Calculated properties

Task: estimate the DFT (r2SCAN) result for ordered NaMg0.5Zn0.5Sb0.5As0.5 in Pmm2, No. 25 (remark: doubtful: the cell and its end members may not have kept one structure).
Answer: enthalpy of mixing ΔH_mix from the P-4m2 end members Na2MgZnAs2 and Na2MgZnSb2 13.32 meV/atom

Q: What does hybrid DFT (HSE06) give for LaTiPt2Ge2 in P-3m1?
A: The stiffness matrix element C33 is 172.1 GPa, the stiffness matrix element C44 is 44.35 GPa, the Voigt-Reuss-Hill Poisson ratio ν_VRH is 0.329, the speed of sound (longitudinal, polycrystalline) is 4.388 km s⁻¹, the polycrystalline transverse sound velocity is 2.215 km s⁻¹ and the Debye temperature from elastic wave velocities is 276.9 K.

Q: What does vdW-DF-cx give for B1 Ca1 Rh2 Zn2 in P4/mmm, No. 123?
A: The heat of formation is -0.48 eV per atom.

Task: estimate the r2SCAN+D3(BJ) result for Br2 Cl4 Rb2 Ti1 in I4/mmm, No. 139 (remark: doubtful).
Answer: electron effective mass m* 2.22 mₑ

Task: estimate the SCAN result for LiScPd2 in P4/mmm (remark: doubtful: it includes the strain energy of another functional's geometry).
Answer: enthalpy of mixing ΔH_mix from the Pm-3m end members ScPd and LiPd -73.27 meV/atom

Q: What does hybrid DFT (HSE06) give for ZrN in P63/mmc?
A: The theoretical energy gap is 0.00 eV.
Experiment gives ZrN (NaCl type, Fm-3m) a band gap of 0 eV (a metal, no gap).

Task: estimate the DFT (PBEsol) result for ordered K0.25Na1.75Se in P-43m, No. 215.
Answer: polycrystalline transverse sound velocity 2.175 km s⁻¹ and Debye temperature from elastic wave velocities 239.5 K

Task: estimate the DFT (r2SCAN) result for RuO2 in P42/mnm.
Answer: phonon-limited in-plane resistivity ρab at 300 K 30.30 μΩ cm, phonon-limited resistivity along the c axis at 300 K 36.25 μΩ cm, e-ph coupling constant 0.631 and electron mean free path (EMFP) at 300 K 5.471 nm
In the lab, it shows a resistivity of 50 μΩ cm and a resistivity of 36 μΩ cm (along c, 295 K, AC four-probe).

Q: What does DFT (LDA) give for Cd6 S1 Te5 in I222, No. 23 (remark: doubtful: it includes the strain energy of another functional's geometry)?
A: The enthalpy of mixing ΔH_mix from the P3121 end members CdTe and CdS is 13.23 meV/atom.

Q: What does AM05 give for MnAgZnIn in P4mm?
A: The magnetization M is 0.75 μB/atom.

Q: What does GFN1-xTB (tight binding) give for ordered Ge0.375Si0.625 in R3m, No. 160 (+1.6% uniaxial deformation along [0001])?
A: The total energy per atom referenced to zero strain is 2.304 meV/atom and the uniaxial normal stress (compression negative) is 2.017 GPa.

Task: estimate the WC result for Mo1 N3 Sc1 in Ama2, No. 40 (remark: doubtful: it includes the strain energy of another functional's geometry).
Answer: heat of formation -0.89 eV per atom

Task: estimate the DFT (r2SCAN) result for BeCN2 in I-42d.
Answer: volume 9.4 Å3/atom

Q: What does DFT (r2SCAN) give for Au1 Ca1 Cd3 in I4mm, No. 107?
A: The density is 7.968 g cm⁻³, the average nearest-neighbor distance ⟨dNN⟩ is 2.866 angstrom, the unit-cell edge length a is 4.221 angstrom, the lattice parameter c is 13.43 angstrom and the avg. 1NN shell distance (Cd site) is 2.936 angstrom.

Task: estimate the rVV10 result for ordered W0.25Mo0.75Te2 in Imm2, No. 44 (biaxially strained by -1.5% in the (010) plane).
Answer: volume 26.0 Å3/atom

Task: estimate the EAM (force field) result for Ag4 Au1 in I4/m, No. 87 (at 5 GPa).
Answer: volume 16.2 Å3/atom

Q: What does optB88-vdW give for Ca1 Ge1 Pt2 Ti1 in I-4m2, No. 119?
A: The electronic density of states near the Fermi level (within about 0.2 eV) is 0.743 states/eV per atom.

Q: What does DFT (PBEsol) give for Hf2 Ru1 Zr1 in P4mm, No. 99?
A: The Debye temperature from elastic wave velocities is 293.7 K.

Task: estimate the PBEsol+DMFT result for Heusler Co2FeSi (uniaxial [001] strain of -3.6%, laterally clamped).
Answer: largest local d moment surviving at long times in the paramagnet 2.447 Bohr magnetons and largest instantaneous d-shell magnetic moment 2.671 Bohr magnetons

Task: estimate the DFT (r2SCAN) result for MgFeF6 in R-3 (remark: doubtful: two programs disagree under PBEsol).
Answer: volume 12.1 Å3/atom

Task: estimate the DFT (r2SCAN) result for ordered CoSn0.25Ge1.75 in P-43m, No. 215.
Answer: electronic density of states near the Fermi level (within about 0.4 eV) 0.521 states/eV per atom, ω_max(Γ) of the simulation cell 257.1 cm^-1 and enthalpy of mixing ΔH_mix from the Fm-3m end members CoSn2 and CoGe2 25.05 meV/atom

Task: estimate the TM result for ordered LiGa0.5Al0.5O2 in I-4, No. 82.
Answer: volume 10.4 Å3/atom

Task: estimate the HISS result for Fr2 I5 Mo1 O1 in I4mm, No. 107 (remark: not the ground state).
Answer: magnetization M 0.11 μB/atom

Task: estimate the DFT (PBEsol) result for Ca2 Mg1 S3 in Immm, No. 71.
Answer: theoretical energy gap 2.43 eV